compound  symmetry  system  observed  method  remark  result
Ti2W3Ta2  #166  constrained to the Ta2W3Mo2 lattice  -  optB88-vdW  -  density of states within about 0.2 eV of the Fermi level 1.256 states/eV per atom
V3WS2Se6  #156  -  -  MGGAC  -  calculated band gap 0.00 eV
C2H18CdN2O12S2  #2  at 1 GPa  C2H18CdN2O12S2 (P-1) at ambient pressure: volume = 9.09 Å³/atom (293 K, diffraction)  rVV10  doubtful: the cell isn't fully relaxed  volume 8.8 Å³ per atom
zirconium digermanide  #139  -  -  OFR2  -  formation energy -0.34 eV per atom
GaSrSiH  #156  biaxial ε∥ = +2.4%, (10-10) plane  -  HSE06  -  electron effective mass 0.26 electron masses
ScNi3Si2  P6/mmm  -  -  MACE-MPA-0 (machine-learned potential)  -  bulk modulus 145 GPa
CrW2S4Se2  #156  -  -  BLYP  -  calculated smallest direct gap 0.793 eV
NbZr3CN2  #44  -  -  r2SCAN  -  density 7.051 g/cm³; mean distance to the nearest neighbour 2.223 Å; lattice constant a 4.488 Å; lattice constant b 4.596 Å; lattice constant c 9.285 Å; mean distance from the Zr site to its first shell of neighbours 2.280 Å